First-principles data

Mn$_2$Fe$_3$CoNi$_4$ (P4mm) was studied in DFT (PBE), where its cell volume per atom equals 11.1 A^3/atom.
ilmenite sodium antimonate (R-3) (biaxial ε$_∥$ = +1%, (0001) plane) was studied in r2SCAN meta-GGA, where its cell volume per atom equals 13.1 A^3/atom. In the lab, unstrained NaSbO3 (R-3) shows a volume of 12.92 Å³/atom (diffraction).
Within GFN1-xTB (tight binding), In$_5$Al$_2$P$_2$As$_5$ (R3m) (under uniaxial strain of +1% in the [0001] direction) is found to have a cell volume per atom of 25.5 A^3/atom.
TiPdSi2 (P21/m) (at 3 GPa) was studied in PET-OMAD-S (machine-learned potential), where its cell volume per atom equals 14.3 A^3/atom.
TaNbO$_4$ (Pmmm) (under uniaxial strain of +1.2% in the [010] direction) was studied in SevenNet-0 (machine-learned potential), where its cell volume per atom equals 12.2 A^3/atom.
La$_4$N$_2$Te$_3$ (Pnnm) was studied in DFT (PBE), where its cell volume per atom equals 30.3 A^3/atom.
cinnabar-type mercury(II) oxide was studied in PBE+D3(BJ), where its cell volume per atom equals 17.3 A^3/atom. Measurements on HgO (Imm2) find a volume of 16.13 Å³/atom (diffraction).
rock-salt lead telluride (under uniaxial strain of +1% in the [001] direction) was studied in PW91, where its cell volume per atom equals 35.4 A^3/atom. Measurements on unstrained PbTe (Fm-3m) find a volume of 33.73 Å³/atom (diffraction).
Within PET-OMat-S (machine-learned potential), TiSiC$_2$ (R3m) (under uniaxial strain of -1% in the [0001] direction) is found to have a cell volume per atom of 11.9 A^3/atom.
Within DFT (PBE), Cd$_2$MnZnTe$_4$ (Cm) (under uniaxial strain of +3% in the [100] direction) is found to have a cell volume per atom of 34.2 A^3/atom.
Within PET-OMat-S (machine-learned potential), thortveitite-type Mg2As2O7 (C2/m) (-1.5% biaxial strain in the (010) plane) is found to have a cell volume per atom of 12.1 A^3/atom. Experiment gives unstrained Mg2As2O7 (C2/m) a volume of 11.77 Å³/atom (diffraction).
Within DFT (PBE), sodium sulphide (Na$_2$S) (P6$_3$/mmc) is found to have a cell volume per atom of 20.8 A^3/atom. In experiments on Na2S (Fm-3m), the volume is 23.39 Å³/atom (diffraction).
Within SevenNet-l3i5 (machine-learned potential), cubic zirconium dioxide (Fm-3m) is found to have a cell volume per atom of 11.4 A^3/atom. When ZrO2 (Fm-3m) is measured, the volume is 10.99 Å³/atom (diffraction).
Al3B3N5Sb (Amm2) was studied in PET-OMAD-S (machine-learned potential), where its cell volume per atom equals 13.0 A^3/atom.
Within MACE-MPA-0 (machine-learned potential), pyrochlore scandium pyrogermanate (biaxial ε$_∥$ = -0.8%, (111) plane) is found to have a cell volume per atom of 10.4 A^3/atom.
NaInBr$_4$ (P3m1) was studied in SevenNet-l3i5+D3(BJ) (machine-learned potential), where its cell volume per atom equals 27.9 A^3/atom. In experiments on NaInBr4 (P212121), the volume is 32.80 Å³/atom (diffraction).
HfTi$_3$O$_8$ (Cmmm) was studied in r2SCAN meta-GGA, where its cell volume per atom equals 9.6 A^3/atom.
GaAl$_2$As$_2$Sb (P3m1) was studied in DFT (PBE), where its cell volume per atom equals 25.8 A^3/atom.
TmCrTeO$_6$ (P-31c) was studied in PBE+U, where its cell volume per atom equals 12.4 A^3/atom.
ZnS (P63mc) (+0.8% biaxial strain in the (0001) plane) was studied in r2SCAN meta-GGA, where its cell volume per atom equals 19.8 A^3/atom. As measured, unstrained ZnS (16-layer polytype, P63mc) has a volume of 19.78 Å³/atom (diffraction).
Ni$_2$AlO$_4$ (Fd-3m) was studied in PET-OMat-S (machine-learned potential), where its cell volume per atom equals 9.8 A^3/atom.
Within DFT (PBEsol), Pr$_2$Ta$_2$O$_9$ (C2/m) is found to have a cell volume per atom of 13.3 A^3/atom. When Pr2Ta2O9 (P21/c) is measured, the volume is 14.02 Å³/atom (diffraction).
CsCl-type MgSc (orthorhombic Pmma input geometry) was studied in DFT (PBEsol), where its cell volume per atom equals 22.6 A^3/atom.
Within MACE-MPA-0 (machine-learned potential), ZnIn$_2$GeO$_6$ (I4/m) is found to have a cell volume per atom of 11.5 A^3/atom.
RhAuGe$_2$ (Pmn2$_1$) was studied in DFT (PBE), where its cell volume per atom equals 17.1 A^3/atom.
Al4P2AsSb (Cm) was studied in PET-MAD-S 1.6 (machine-learned potential), where its cell volume per atom equals 23.2 A^3/atom.
Within DFT (PBEsol), MgHgTe2 (P4/mmm) is found to have a cell volume per atom of 26.7 A^3/atom.
LiBGeO$_4$ (I-4) was studied in SevenNet-l3i5+D3(BJ) (machine-learned potential), where its cell volume per atom equals 10.1 A^3/atom. In experiments on it, the volume is 9.99 Å³/atom (diffraction).
Within DFT (PBE), TaSbO$_5$ (I4mm) (P = 20 GPa) is found to have a cell volume per atom of 15.9 A^3/atom.
Within PET-OMAD-S (machine-learned potential), TaMoC$_2$ (P-3m1) is found to have a cell volume per atom of 10.8 A^3/atom.
Within DFT (PBEsol), EuCaBi (I4/mmm) is found to have a cell volume per atom of 31.9 A^3/atom.
zinc-blende gallium nitride (under uniaxial strain of -1.5% in the [111] direction) was studied in DFT-LDA, where its cell volume per atom equals 11.0 A^3/atom. Experiment gives unstrained GaN (P63mc) a volume of 11.52 Å³/atom (diffraction).